Calculated properties

Crystal	Symmetry	Functional	Formation enthalpy [eV atom⁻¹]	measured
Hf<sub>2</sub>SiO<sub>6</sub>	P2/c, No. 13	DFT-r2SCAN	-3.52	-
Hf<sub>4</sub>S<sub>5</sub>	P6<sub>3</sub>/mmc, No. 194	r²SCAN+rVV10	-1.65	-
potassium monoferrite	Pnnm, No. 58	r²SCAN+U	-1.69	KFeO2 (Pbca): formation enthalpy -691 kJ/mol (298 K, thermochemical tables)
Co<sub>2</sub>IrO<sub>6</sub>	P-31m, No. 162	r²SCAN+rVV10	-0.94	-
SrMnBi<sub>2</sub>	I4/mmm, No. 139	DFT-r2SCAN	-0.59	-
KHf<sub>10</sub>Ta<sub>20</sub>Te<sub>10</sub>	I4/m, No. 87	DFT-r2SCAN	-0.36	-
Ti3Nb2Sb	P-1	DFT-r2SCAN	-0.29	-
magnesium scandium sulfide	P2/m, No. 10	DFT-r2SCAN	-2.02	-
SbO(BF<sub>4</sub>)	P2<sub>1</sub>, No. 4	r²SCAN+rVV10	-2.56	-
BaIn<sub>2</sub>O<sub>4</sub>	P6<sub>3</sub>/mmc, No. 194	r²SCANh	-2.00	-
Ni<sub>3</sub>O<sub>4</sub>	Imma, No. 74	r²SCAN+U	-1.01	-
full-Heusler Li<sub>2</sub>TlBi	-	r²SCAN+rVV10	-0.41	-